1. TiTaAg2 [P-6m2]: DFT-PBEsol (remark: doubtful: the average over energy may be far from the value at the Fermi level itself, and can even change the other way) DOS within ~0.2 eV of EF 0.959 states/eV per atom
2. B2 RuAl: DFT-PBEsol theoretical density 8.070 g cm⁻³, average nearest-neighbor distance 2.577 Å, a-axis lattice constant 2.976 Å, Ru-site bond length averaged over the 8 nearest neighbours 2.577 Å; vs measured: density = 7.95 g/cm³ (B2), a = 2.992 Å (diffraction)
3. β-LiAl: PET-OMat-S (machine-learned potential) V/N 16 Å^3/atom
4. hexagonal Li3P [P6_3/mmc], +1.5% biaxial strain in the (11-20) plane, other dimensions held: DFT-r2SCAN electron band mass 0.31 m₀